| crystal | space group | case | theory | remark | result | measured |
|---|---|---|---|---|---|---|
| SiGe | P-6m2, no. 187 | - | r²SCAN | - | elastic constant C33 205.1 GPa; elastic constant C44 49.63 GPa; Poisson's ratio (Hill average) 0.200; Vickers hardness (empirical estimate) 9.519 GPa; longitudinal speed of sound in a polycrystal 6.549 km/s; transverse speed of sound in a polycrystal 4.009 km/s | - |
| InGaAlAs3 | P3m1, no. 156 | - | PBE | doubtful | shear modulus (Hill average) 31.43 GPa; Young's modulus (Hill average) 79.26 GPa; elastic constant C11 100.3 GPa; elastic constant C12 38.94 GPa; elastic constant C13 26.27 GPa; elastic constant C33 114.0 GPa | - |
| ReMoO6 | P4/mmm | at 7.5 GPa | PET-OMat-S (machine-learned potential) | - | volume 13.3 Å³/atom | - |
| Hf3S5Te | - | 2D slab, biaxial in-plane strain ε = +6% | PET-OMat-S+D3(BJ) (machine-learned potential) | without LO-TO splitting | highest zone-center phonon 297 cm-1 | - |
| rock-salt potassium fluoride | - | +2% [001] uniaxial strain | PBE+D3(BJ) | - | electron effective mass 0.55 m_e | - |
| Ga3PAs2 | Imm2, no. 44 | - | PET-OMAD-S (machine-learned potential) | - | volume 21.8 Å³/atom | - |
| Li3Ag | Fm-3m, no. 225 | +2.4% equibiaxial strain in (001) | r²SCAN | - | density of states within about 0.2 eV of the Fermi level 0.339 states/eV per atom; mean Fermi velocity 8.451 10⁵ m/s; energy relative to the unstrained cell 0.789 meV/atom; mean in-plane stress, positive in tension 0.276 GPa | - |
| CoNi3GeSi3 | Pm, no. 6 | 6 GPa | LDA | - | density of states within about 0.2 eV of the Fermi level 0.269 states/eV per atom | - |
| MgHfTiO5 | Amm2, no. 38 | -3.6% strain along the [001] axis, no transverse cell relaxation | PBEsol | doubtful | electron effective mass 2.89 m_e | - |
| platinum | - | - | r²SCAN | - | volume 15.3 Å³/atom | volume = 15.09 Å³/atom (diffraction) |
| Li2TaNbO6 | R-3, no. 148 | -1% equibiaxial strain in (10-10) | MACE-MPA-0 (machine-learned potential) | - | volume 10.9 Å³/atom | - |
| rhombohedral moly disulfide | - | - | PBE+D3(BJ) | - | lowest optical phonon at the zone centre (negative if imaginary) 286.4 cm⁻¹; mean electronic relative permittivity 13.06; long-wavelength refractive index (mean over directions) 3.614 | refractive index = 4.12 (3-layer polytype, at 1520 nm, in the basal plane, s-SNOM imaging of waveguide modes); MoS2 (2H, P63/mmc): electronic permittivity = 15.2 (in the basal plane, 298 K, Lorentz oscillator reflectance fit) |
| In2CdMnCl6 | R3, no. 146 | in the Ag2CdMnCl6 lattice | PBEsol | - | mean distance to the nearest neighbour 2.576 Å; mean distance from the In site to its first shell of neighbours 3.028 Å | - |
| pyrite-type CdS2 | Pa-3, no. 205 | +3% [111] uniaxial strain | HSE06@PBE | - | calculated smallest direct gap 2.388 eV | - |
| Y2VPO8 | I-4m2, no. 119 | -1% equibiaxial strain in (001) | PET-OMat-S (machine-learned potential) | - | volume 12.8 Å³/atom | - |
| SrTaP2I | Ima2, no. 46 | - | PET-OMAD-S (machine-learned potential) | - | lowest optical phonon at the zone centre (negative if imaginary) -59.31 cm⁻¹ | - |
| YScInN3 | I4mm, no. 107 | +2% equibiaxial strain in (100), other strain components zero | PET-OMAD-S (machine-learned potential) | - | lowest optical phonon at the zone centre (negative if imaginary) 80.15 cm⁻¹ | - |
| CaHgCl3 | R3c | - | PBEsol | - | density 4.169 g/cm³; mean distance to the nearest neighbour 2.761 Å; lattice constant a 7.052 Å; lattice constant c 19.25 Å; mean distance from the Cl site to its first shell of neighbours 2.737 Å | - |
| TlGaSeTe | P-6m2, no. 187 | - | HSE06 | doubtful: the step to a band edge, which was taken from another method's bands, may not hold here | calculated band gap 0.00 eV | - |
| thallium monoiodide | - | 2D slab, biaxial in-plane strain ε = +1% | r²SCAN | - | lowest optical phonon at the zone centre (negative if imaginary) 20.25 cm⁻¹ | - |
| ScInGa2O6 | P-3m1, no. 164 | -3% equibiaxial strain in (10-10) | PBEsol | - | lowest optical phonon at the zone centre (negative if imaginary) 94.97 cm⁻¹; mean electronic relative permittivity 4.473; long-wavelength refractive index (mean over directions) 2.115 | - |
| MoReTe4 | P-6m2, no. 187 | - | PBE | - | magnetic moment 0.01 μB/atom | - |
| lithium chromite | C2/m, no. 12 | - | PBEsol | - | density 4.462 g/cm³; mean distance to the nearest neighbour 2.001 Å; lattice constant a 4.849 Å; lattice constant b 2.905 Å; lattice constant c 5.074 Å; β of the conventional cell 108.7 ° | - |
| HfTi7Si8 | Pm, no. 6 | -0.8% [100] uniaxial strain | r²SCAN | - | lattice constant a 4.987 Å; lattice constant b 3.652 Å; lattice constant c 13.15 Å; density 5.118 g/cm³; mean distance to the nearest neighbour 2.482 Å; shortest distance from Si to its first shell of neighbours 2.385 Å | - |